Computed values

| Crystal | Symmetry | Case | Functional | Remark | Result | measured |
|---|---|---|---|---|---|---|
| Pd20AgAu3 | No. 139 | [110] axis strained uniaxially by +0.8% | GGA-PBEsol | - | cell volume per atom 14.9 Å³/atom | - |
| BaSb5O8 | P4/m | - | r2SCAN-L | - | density of states N(E) averaged over approximately EF ± 0.4 eV 0.180 states/eV per atom | - |
| KAu2P | No. 122 | biaxially strained by -1.5% in the (001) plane | TPSS | doubtful | strain energy 1.159 meV/atom; half-trace of the in-plane stress tensor (compression negative) -0.390 GPa | - |
| 1T-SiTe2 | - | [11-20] axis strained uniaxially by -3% | r2SCAN+D3(BJ) | - | lattice constant a 3.800 Å; c lattice constant 6.758 Å; mass density 5.703 g/cm3; mean nearest-neighbour distance 2.689 Å; smallest first-neighbour distance of silicon 2.689 Å; maximum first-shell bond length around silicon 2.727 Å | unstrained SiTe2 (phase not stated): density = 4.39 g/cm³ |
| Hf4C2AsS | No. 187 | [0001] axis strained uniaxially by +0.5% | r2SCAN meta-GGA | - | lattice constant a 3.396 Å; c lattice constant 12.25 Å; mass density 11.47 g/cm3; mean nearest-neighbour distance 2.400 Å; smallest first-neighbour distance of carbon 2.293 Å; maximum first-shell bond length around carbon 2.318 Å | - |
| C2H8IN | C2/m | at 4.5 GPa | DFT-LDA | - | effective mass of electrons 0.63 m_0 | - |
| Pd2Cu13 | No. 2 | biaxially strained by +1.5% in the (001) plane | r2SCAN meta-GGA | - | density of states N(E) averaged over approximately EF ± 0.4 eV 0.306 states/eV per atom; strain energy 3.035 meV/atom; half-trace of the in-plane stress tensor (compression negative) 2.572 GPa | - |
| CuGe4Se3Te2 | No. 107 | under 2 GPa pressure | r2SCAN meta-GGA | - | density of states N(E) averaged over approximately EF ± 0.2 eV 0.359 states/eV per atom | - |
| Mn3Co5Pt2 | No. 156 | - | PET-OMat-S (machine-learned potential) | - | cell volume per atom 11.9 Å³/atom | - |
| Fe2Pd2Ni3 | No. 12 | biaxially strained by +1.6% in the (001) plane | EAM (force field) | - | strain energy 2.854 meV/atom; half-trace of the in-plane stress tensor (compression negative) 2.110 GPa | - |
| Hf2Co6B | No. 225 | - | PBEsol+DMFT | - | max. long-lived d moment (PM state) 0.259 Bohr magnetons; max. d-shell μ_inst 1.423 Bohr magnetons; m*/m_band 1.561 | - |
| Cd3SbBr3 | No. 221 | biaxially strained by -3.6% in the (111) plane | SCAN | - | optical reflectance for 589 nm light 26.11 %; n(589 nm) 2.792; optical constant k at λ = 589 nm 0.858; n(193 nm) 1.457; optical constant k at λ = 193 nm 1.263 | - |
| CsCl-type CoSi | Pm-3m | +0.8% uniaxial strain along [001] | N12 | - | cell volume per atom 10.7 Å³/atom | - |
| Ca2AlNbO6 | No. 225 | - | BEEF-vdW | - | incompressibility 170 GPa | - |
| ScGeTaO6 | P42nm | - | r2SCAN meta-GGA | - | lattice constant a 4.656 Å; c lattice constant 9.160 Å; mass density 6.599 g/cm3; mean nearest-neighbour distance 1.930 Å | - |
| CaRuIn | No. 62 | - | GGA-PBEsol | - | cell volume per atom 21.3 Å³/atom | - |
| Co2Al3 | No. 164 | biaxially strained by +1% in the (11-20) plane | r2SCAN meta-GGA | - | lattice constant a 4.011 Å; c lattice constant 4.882 Å; mass density 4.894 g/cm3; mean nearest-neighbour distance 2.410 Å; smallest first-neighbour distance of cobalt 2.401 Å; maximum first-shell bond length around cobalt 2.714 Å | - |
| PbZrO3 | No. 38 | - | r2SCAN+SOC | - | cell volume per atom 14.7 Å³/atom | volume = 14.36 Å³/atom (diffraction) |
| InGa5N3As3 | No. 25 | - | GGA-PBEsol | - | cell volume per atom 17.1 Å³/atom | - |
| Ru7Pt | Fmm2 | +1% uniaxial strain along [010] | r2SCAN meta-GGA | - | cell volume per atom 13.8 Å³/atom | - |
| WTiS2Se2 | No. 156 | - | r2SCAN+D3(BJ) | - | enthalpy of formation -1.02 eV atom⁻¹ | - |
| Zr3Pt4Ge4 | No. 71 | - | PET-OMat-S (machine-learned potential) | - | enthalpy of formation -0.81 eV atom⁻¹ | - |
| Pd4B | R-3m | - | PET-OMAD-S (machine-learned potential) | - | cell volume per atom 13.5 Å³/atom | - |
| BaP2O6 | No. 15 | - | r2SCAN meta-GGA | - | mass density 4.251 g/cm3; mean nearest-neighbour distance 1.713 Å; lattice constant a 7.066 Å; b-axis lattice constant 17.22 Å; c lattice constant 4.642 Å; conventional-cell β 125.3 degrees | BaP2O6 (amorphous): density = 3.66 g/cm³ (melt-quenched glass) |
| CrMn2Br6 | C2/m | - | B1WC | - | net spin moment 1.56 μ_B/atom | - |
| TiNb2MoS8 | No. 44 | lattice parameters set to ZrNb2MoS8 values | r2SCAN+D3(BJ) | - | mean nearest-neighbour distance 2.452 Å; average distance from the Ti site to its 6 nearest neighbors 2.458 Å | - |
| zinc-blende AlAs | No. 216 | biaxially strained by -1% in the (001) plane | GGA-PBEsol | without LO-TO splitting | highest Γ-point phonon frequency 359 cm⁻¹ | unstrained AlAs (zinc blende, F-43m): highest zone-centre phonon = 363 cm⁻¹ (Raman) |
| Ir2P3N | No. 4 | - | GGA-PBEsol | - | computed bandgap 0.50 eV | - |
| WIn2OF5 | No. 107 | under 6 GPa pressure | r2SCAN+rVV10 | - | density of states N(E) averaged over approximately EF ± 0.2 eV 0.594 states/eV per atom | - |
| cubic perovskite SrFeO3 | No. 221 | biaxially strained by +2% in the (001) plane | HSE06 hybrid DFT | - | density of states N(E) averaged over approximately EF ± 0.2 eV 0.069 states/eV per atom; spin polarisation of the electronic states near the Fermi level 100 %; highest spin magnetic moment among all atomic sites 3.710 Bohr magnetons | unstrained SrFeO3 (cubic perovskite, Pm-3m): ordered moment = 2.96 μB (single crystal, for Fe, 2 K, single-crystal neutron diffraction) |
| V3Se4Te2 | No. 156 | FM | HSE06+D3(BJ) | - | computed bandgap 0.00 eV | - |
| Ta3Ti3Ir2 | R32 | - | HSE06 hybrid DFT | - | density of states N(E) averaged over approximately EF ± 0.2 eV 0.510 states/eV per atom | - |